Pb$_{3}$CdTe$_{4}$ in R$\bar{3}$m, -1.2% (0001) biaxial strain
functional: DFT-HSE06
perpendicular strain ε$_{⊥}$ along the (0001) normal: 1.259 %

C$_{14}$H$_{10}$N$_{4}$O$_{4}$ in P$\bar{1}$, external pressure of 1 GPa
functional: rVV10
lattice parameter a: 3.541 angstrom
b-axis length: 7.450 angstrom
lattice constant c: 11.93 angstrom
calculated density: 1.621 g/cm3
mean nearest-neighbour distance: 1.149 angstrom
measured: C14H10N4O4 (P-1): a = 3.684, b = 7.582, c = 12.451 Å (single crystal, 298 K, single-crystal X-ray diffraction, on the paper's own axes)

CrRu$_{2}$MgZn in Pmmn, +2.25% (100) biaxial strain
functional: HSEsol
computed electronic band gap: 0.0 eV

SrMg2Te3 in P-3m1
functional: DFT-PBEsol
elastic modulus C$_{13}$: 29.20 GPa
elastic modulus C$_{33}$: 79.34 GPa
elastic modulus C$_{44}$: 29.82 GPa
optical transition energy (median): 4.278 eV
ν$_{H}$: 0.255
isotropic aggregate V$_{P}$: 4.004 km/s

InScN2 in P3m1
functional: DFT (LDA)
remark: doubtful: it includes the strain energy of another functional's geometry
enthalpy of formation: -1.3 eV per atom

Ca$_{2}$SiSe$_{4}$ in Cmmm
functional: DFT-r2SCAN
optical reflectance for 589 nm light: 20.78 %
refractive index at 589 nm: 2.653
k (589 nm): 0.227
refractive index at 193 nm: 2.118
k (193 nm): 2.010

V$_{2}$RhPd in P4/mmm
functional: AM05
remark: doubtful: it includes the strain energy of another functional's geometry
enthalpy of formation: -0.3 eV per atom

LiVPtZn in F$\bar{4}$3m
functional: DFT-r2SCAN
remark: doubtful: the gap is so narrow that the bands may be inverted
m$_{h}$* (harmonic average over directions): 0.211 m_e